Relaxed structures from a DFT study of Er on Ge's site in GeSe (Pnma)

They can include metastable forms and reference structures, such as a clean host or a free molecule. Learned potentials proposed many of the starting structures, and made any amorphous part.

A periodic cell (ErGe23Se24, charge +1), relaxed in r2SCAN+rVV10 with forces of up to 0.15 eV/Å left:
48
Lattice="0 -3.7969 -9.0978 0 -11.3908 0 -10.9665 0 -4.5489" pbc="T T T"
Se -9.403 -12.266 -11.563
Se -9.443 -4.752 -11.483
Se -9.258 -8.515 -11.438
Ge -6.969 -12.296 -10.871
Ge -6.797 -8.492 -10.805
Ge -6.965 -4.659 -10.817
Ge -1.455 -12.302 -9.598
Ge -1.415 -4.824 -9.599
Ge -1.374 -8.584 -9.49
Se -7.331 -2.761 -9.158
Se -7.201 -10.407 -9.149
Se -7.134 -6.582 -9.121
Se -3.845 -12.408 -8.999
Se -3.873 -8.594 -9.008
Se -3.811 -4.798 -9.023
Ge -9.611 -6.579 -8.586
Ge -9.645 -10.403 -8.538
Ge -9.776 -2.819 -8.461
Ge -4.171 -10.498 -7.308
Ge -4.158 -6.709 -7.323
Ge -4.045 -2.926 -7.295
Se -9.286 -4.73 -6.869
Se -1.498 -2.863 -6.865
Se -9.275 -12.245 -6.776
Se -1.651 -10.451 -6.809
Se -9.325 -8.542 -6.793
Se -1.644 -6.704 -6.802
Ge -6.776 -4.661 -6.28
Ge -6.753 -12.271 -6.217
Ge -6.793 -8.529 -6.228
Ge -1.129 -12.324 -5.171
Ge -1.097 -4.8 -5.193
Ge -1.289 -8.573 -5.099
Se -7.241 -10.416 -4.592
Se -7.075 -6.573 -4.602
Se -7.119 -2.801 -4.559
Se -3.651 -12.41 -4.549
Se -3.768 -8.602 -4.512
Se -3.607 -4.786 -4.502
Er -10.088 -10.42 -4.406
Ge -9.566 -6.544 -4.079
Ge -9.611 -2.878 -4.025
Ge -4.13 -10.535 -2.878
Ge -4.147 -6.676 -2.861
Ge -4.084 -2.903 -2.877
Se -1.64 -10.477 -2.163
Se -1.674 -6.655 -2.137
Se -1.627 -2.889 -2.119

A periodic cell (ErGe47Se48, charge +1), relaxed in r2SCAN+rVV10:
96
Lattice="-10.9665 0 9.0978 10.9665 0 9.0978 0 11.3908 9.0978" pbc="T T T"
Se -1.503 0.951 2.214
Ge -1.268 2.893 3.94
Se 3.838 0.959 4.406
Ge 1.359 0.958 5.026
Ge 1.355 4.746 5.041
Ge -4.097 0.946 6.212
Se 1.62 2.843 6.74
Se -1.616 0.95 6.825
Se -1.615 4.736 6.838
Se 1.631 6.625 6.777
Ge 4.105 2.847 7.322
Ge -1.35 2.834 8.535
Ge -1.339 6.604 8.57
Se 3.87 0.958 9.038
Se 3.86 4.726 9.038
Se -7.192 0.96 9.108
Se -3.862 2.839 9.109
Se 7.115 2.857 9.127
Se -3.849 6.624 9.109
Er -10.042 0.957 9.255
Ge 1.375 0.958 9.63
Ge 1.36 4.719 9.644
Ge 1.358 8.462 9.625
Ge 6.929 0.948 10.833
Ge -4.136 0.952 10.821
Ge -4.147 4.728 10.811
Ge 6.831 4.785 10.83
Ge -4.13 8.499 10.829
Se -9.427 2.897 11.228
Se 1.54 10.405 11.232
Se 1.636 2.837 11.348
Se -1.63 0.947 11.394
Se -1.637 4.723 11.387
Se 1.628 6.593 11.359
Se -1.618 8.505 11.36
Ge -6.932 2.864 11.799
Ge 4.037 10.451 11.797
Ge 4.125 2.857 11.946
Ge 4.122 6.622 11.945
Ge -6.846 6.687 11.947
Ge -1.263 10.4 13.036
Ge -1.363 2.834 13.096
Ge -1.337 6.618 13.071
Se 3.881 0.956 13.648
Se 7.176 2.842 13.615
Se -7.119 4.739 13.571
Se 3.847 8.571 13.567
Se -3.788 10.444 13.613
Se -3.869 2.852 13.66
Se 3.823 4.723 13.67
Se -3.838 6.636 13.67
Se 7.122 6.658 13.671
Se -7.142 8.582 13.67
Ge 1.358 8.561 14.146
Ge 1.395 0.956 14.23
Ge 1.316 4.771 14.244
Ge -4.196 0.947 15.328
Ge 6.863 4.727 15.338
Ge -4.103 8.563 15.339
Ge -4.137 4.744 15.367
Ge 6.829 8.546 15.369
Se 1.622 10.466 15.84
Se -1.644 0.949 15.945
Se 1.631 6.682 15.88
Se -1.613 8.548 15.937
Se 1.655 2.807 15.993
Se -1.605 4.744 15.972
Se 9.361 8.545 15.972
Ge -6.829 6.635 16.448
Ge 4.138 6.671 16.444
Ge 4.107 10.46 16.42
Ge 4.204 2.841 16.552
Ge -6.765 10.467 16.554
Ge -1.438 2.884 17.62
Ge 9.53 10.403 17.623
Ge -1.357 10.454 17.632
Ge -1.346 6.682 17.672
Se 3.865 8.577 18.135
Se 3.872 4.804 18.18
Se -3.855 6.663 18.21
Se -7.096 8.503 18.183
Se 7.116 10.431 18.226
Se -3.866 10.454 18.21
Ge 1.36 4.847 18.726
Ge 1.366 8.591 18.734
Ge -4.153 8.561 19.908
Se 1.635 10.47 20.442
Se -1.623 4.786 20.459
Se 1.629 6.722 20.454
Se -1.642 8.564 20.482
Ge 4.124 10.448 21.042
Ge -1.346 6.671 22.171
Ge -1.362 10.451 22.192
Se -3.868 10.437 22.757
Ge 1.316 8.539 23.34
Se 1.654 10.5 25.093

A periodic cell (ErGe23Se24, charge +1), relaxed in HSE06:
48
Lattice="0 -3.7969 -9.0978 0 -11.3908 0 -10.9665 0 -4.5489" pbc="T T T"
Se -9.406 -12.255 -11.537
Se -9.452 -4.763 -11.456
Se -9.259 -8.515 -11.427
Ge -6.974 -12.286 -10.863
Ge -6.802 -8.478 -10.794
Ge -6.979 -4.662 -10.809
Ge -1.464 -12.314 -9.618
Ge -1.411 -4.82 -9.622
Ge -1.362 -8.582 -9.496
Se -7.332 -2.757 -9.153
Se -7.199 -10.396 -9.141
Se -7.12 -6.573 -9.106
Se -3.836 -12.405 -9.006
Se -3.853 -8.598 -9.01
Se -3.791 -4.804 -9.027
Ge -9.594 -6.578 -8.573
Ge -9.631 -10.396 -8.523
Ge -9.752 -2.822 -8.452
Ge -4.159 -10.496 -7.319
Ge -4.151 -6.717 -7.329
Ge -4.028 -2.926 -7.316
Se -9.282 -4.727 -6.858
Se -1.499 -2.865 -6.862
Se -9.268 -12.249 -6.781
Se -1.656 -10.447 -6.82
Se -9.327 -8.535 -6.787
Se -1.646 -6.697 -6.813
Ge -6.793 -4.661 -6.258
Ge -6.763 -12.27 -6.211
Ge -6.804 -8.525 -6.219
Ge -1.166 -12.318 -5.182
Ge -1.13 -4.803 -5.196
Ge -1.298 -8.572 -5.117
Se -3.666 -12.425 -4.569
Se -7.231 -10.416 -4.588
Se -7.089 -6.578 -4.593
Se -7.147 -2.793 -4.553
Se -3.767 -8.6 -4.521
Se -3.616 -4.792 -4.515
Er -10.052 -10.426 -4.391
Ge -9.568 -6.545 -4.063
Ge -9.622 -2.876 -4.015
Ge -4.126 -10.544 -2.899
Ge -4.14 -6.679 -2.874
Ge -4.075 -2.912 -2.881
Se -1.645 -10.475 -2.183
Se -1.678 -6.667 -2.139
Se -1.615 -2.893 -2.131

A periodic cell (ErGe23Se24, net moment 1 μB), relaxed in HSE06:
48
Lattice="0 -3.7969 -9.0978 0 -11.3908 0 -10.9665 0 -4.5489" pbc="T T T"
Se -9.419 -12.24 -11.545
Se -9.268 -8.492 -11.422
Se -9.445 -4.739 -11.423
Ge -6.977 -12.276 -10.879
Ge -6.791 -8.447 -10.82
Ge -6.97 -4.679 -10.8
Ge -1.41 -4.811 -9.66
Ge -1.454 -12.326 -9.635
Ge -1.336 -8.609 -9.47
Se -7.211 -10.378 -9.17
Se -7.12 -6.57 -9.082
Se -7.305 -2.746 -9.146
Se -3.838 -12.42 -9.047
Se -3.852 -8.612 -9.028
Se -3.785 -4.809 -9.044
Ge -9.623 -6.562 -8.566
Ge -9.648 -10.378 -8.53
Ge -9.733 -2.827 -8.469
Ge -4.17 -10.501 -7.329
Ge -4.168 -6.737 -7.339
Ge -4.024 -2.92 -7.346
Se -1.665 -10.464 -6.862
Se -1.496 -2.891 -6.859
Se -9.286 -12.228 -6.781
Se -9.351 -8.522 -6.781
Se -1.648 -6.714 -6.819
Se -9.275 -4.706 -6.84
Ge -6.783 -4.669 -6.265
Ge -6.79 -12.261 -6.198
Ge -6.812 -8.509 -6.213
Ge -1.185 -12.316 -5.19
Ge -1.123 -4.835 -5.172
Ge -1.276 -8.585 -5.131
Se -3.68 -12.437 -4.594
Se -7.264 -10.402 -4.575
Se -3.778 -8.602 -4.563
Se -7.106 -6.567 -4.581
Se -3.624 -4.807 -4.489
Se -7.139 -2.787 -4.542
Er -10.075 -10.419 -4.381
Ge -9.61 -6.525 -4.066
Ge -9.631 -2.854 -4.007
Ge -4.14 -10.527 -2.936
Ge -4.163 -6.699 -2.851
Ge -4.071 -2.912 -2.871
Se -1.662 -10.495 -2.246
Se -1.676 -6.686 -2.148
Se -1.605 -2.922 -2.123

A periodic cell (ErGe23Se24, charge +1), relaxed in DD-RSH-CAM:
48
Lattice="0 -3.7969 -9.0978 0 -11.3908 0 -10.9665 0 -4.5489" pbc="T T T"
Se -9.399 -12.257 -11.531
Se -9.256 -8.515 -11.426
Se -9.448 -4.762 -11.449
Ge -6.961 -12.285 -10.86
Ge -6.788 -8.476 -10.796
Ge -6.965 -4.661 -10.807
Ge -1.467 -12.302 -9.613
Ge -1.413 -4.83 -9.617
Ge -1.355 -8.583 -9.494
Se -7.199 -10.393 -9.138
Se -7.117 -6.572 -9.104
Se -7.336 -2.757 -9.149
Se -3.847 -12.404 -9.008
Se -3.856 -8.6 -9.012
Se -3.8 -4.808 -9.03
Ge -9.604 -6.577 -8.576
Ge -9.641 -10.396 -8.526
Ge -9.768 -2.823 -8.45
Ge -4.173 -10.497 -7.315
Ge -4.166 -6.72 -7.328
Ge -4.04 -2.929 -7.313
Se -9.282 -4.728 -6.854
Se -1.499 -2.864 -6.866
Se -9.265 -12.248 -6.78
Se -1.656 -10.448 -6.824
Se -9.325 -8.533 -6.786
Se -1.648 -6.697 -6.818
Ge -6.781 -4.66 -6.261
Ge -6.748 -12.27 -6.214
Ge -6.79 -8.522 -6.221
Ge -1.148 -12.318 -5.184
Ge -1.113 -4.802 -5.199
Ge -1.287 -8.572 -5.118
Se -3.662 -12.426 -4.571
Se -7.222 -10.415 -4.588
Se -7.086 -6.576 -4.59
Se -7.145 -2.792 -4.552
Se -3.766 -8.601 -4.521
Se -3.613 -4.794 -4.52
Er -10.058 -10.426 -4.395
Ge -9.575 -6.549 -4.063
Ge -9.629 -2.874 -4.014
Ge -4.136 -10.545 -2.896
Ge -4.156 -6.678 -2.876
Ge -4.087 -2.915 -2.885
Se -1.643 -10.474 -2.179
Se -1.685 -6.662 -2.144
Se -1.618 -2.897 -2.136

A periodic cell (ErGe23Se24, net moment 1 μB), relaxed in DD-RSH-CAM:
48
Lattice="0 -3.7969 -9.0978 0 -11.3908 0 -10.9665 0 -4.5489" pbc="T T T"
Se -9.431 -12.243 -11.565
Se -9.267 -8.493 -11.433
Se -9.453 -4.743 -11.448
Ge -6.987 -12.285 -10.875
Ge -6.781 -8.455 -10.83
Ge -6.972 -4.67 -10.807
Ge -1.465 -12.295 -9.59
Ge -1.419 -4.839 -9.614
Ge -1.359 -8.611 -9.457
Se -7.221 -10.384 -9.171
Se -7.119 -6.569 -9.091
Se -7.34 -2.753 -9.145
Se -3.86 -12.408 -9.035
Se -3.886 -8.615 -9.028
Se -3.809 -4.809 -9.03
Ge -9.624 -6.567 -8.568
Ge -9.669 -10.379 -8.533
Ge -9.781 -2.825 -8.45
Ge -4.196 -10.498 -7.305
Ge -4.198 -6.738 -7.33
Ge -4.039 -2.914 -7.316
Se -1.666 -10.462 -6.873
Se -1.488 -2.889 -6.872
Se -9.281 -12.227 -6.776
Se -9.356 -8.52 -6.778
Se -1.652 -6.714 -6.837
Se -9.278 -4.712 -6.84
Ge -6.765 -4.668 -6.274
Ge -6.767 -12.262 -6.209
Ge -6.796 -8.516 -6.223
Ge -1.118 -12.314 -5.213
Ge -1.063 -4.834 -5.197
Ge -1.256 -8.579 -5.145
Se -3.637 -12.431 -4.59
Se -7.264 -10.405 -4.584
Se -3.756 -8.608 -4.552
Se -7.087 -6.572 -4.58
Se -3.592 -4.797 -4.504
Se -7.125 -2.787 -4.541
Er -10.105 -10.423 -4.407
Ge -9.604 -6.523 -4.086
Ge -9.631 -2.861 -4.023
Ge -4.11 -10.535 -2.914
Ge -4.18 -6.684 -2.864
Ge -4.079 -2.91 -2.883
Se -1.622 -10.495 -2.198
Se -1.697 -6.679 -2.137
Se -1.614 -2.925 -2.11
